Computed values

Formula & Space group & System & Functional & Remark & Result & lab value \\
\hline
B11 ZrAg & - & -1.5% biaxial strain in the (100) plane, other dimensions held & r2SCAN & without LO-TO splitting & highest zone-center phonon frequency 221 cm⁻¹ & - \\
trigonal yttrium scandium aluminum nitride (YScAlN$_3$) & #156 & - & PET-OMAD-S (machine-learned potential) & - & formation energy -1.6 eV per atom & - \\
monoclinic titanium platinum palladium silicide (Ti$_2$PtPdSi$_4$) & #6 & - & rVV10 & - & calculated band gap 0.0 eV & - \\
ordered MoS$_{0.5}$Se$_{1.5}$ & - & two-dimensional crystal, +1.5% biaxial strain in its plane & PBE & - & calculated smallest direct gap 1.342 eV & - \\
B3 BeTe & - & - & PET-OMAD-S (machine-learned potential) & - & shear modulus (Hill average) 38.35 GPa; Young's modulus (Hill average) 94.35 GPa; elastic constant C11 94.39 GPa; elastic constant C12 40.23 GPa; elastic constant C44 48.42 GPa; Poisson's ratio (Hill average) 0.230 & BeTe (F-43m): C11 89 GPa (film, Raman frequencies of folded acoustic phonons) \\
Mg4As2O9 & P-3 & P-3 order with 67% unlike pairs & r2SCAN & - & calculated smallest direct gap 1.909 eV & - \\
orthorhombic Ge1 O4 Ti1 & #65 & - & PBEsol & doubtful: it includes the strain energy of another functional's geometry & formation energy -2.4 eV per atom & - \\
orthorhombic O6 Si2 Sn1 & #21 & - & PBEsol & - & calculated band gap 3.3 eV & - \\
orthorhombic iron cobalt boride (FeCoB$_2$) & #31 & +1% biaxial strain in the (001) plane & PBEsol & - & net magnetic moment 0.3 μB per atom & - \\
Na2TiMoO6 & R3, rhombohedral & (0001)-plane biaxial strain: +1.5% & HSEsol & - & calculated band gap 3.3 eV & - \\
trigonal ordered MoS$_{1.5}$Te$_{0.5}$ & #156 & -0.5% uniaxial strain along [11-20] & LDA & - & energy relative to the unstrained cell 0.309 meV/atom; uniaxial stress, positive in tension -1.062 GPa & - \\
hexagonal C2 Si1 Ti1 & #186 & at 8 GPa & HSEsol & - & calculated smallest direct gap 1.583 eV & - \\
ordered In$_{0.5}$Ga$_{0.5}$Se & - & two-dimensional crystal, +3.2% uniaxial strain along a shortest lattice vector, other dimensions held & LDA & doubtful & electron affinity 4.5 eV & - \\
OsFe5Pt2 & Cmmm & - & r2SCAN & doubtful: it includes the strain energy of another functional's geometry & formation energy 0.0 eV per atom & - \\
purple plague (AuAl$_2$) & #225 & - & PBE & - & volume 18 Å³ per atom & volume 18.00 Å³/atom (diffraction) \\
bismuth telluride (Bi$_2$Te$_3$) & - & two-dimensional crystal & PBE+D3(BJ) & - & electron affinity 4.3 eV & - \\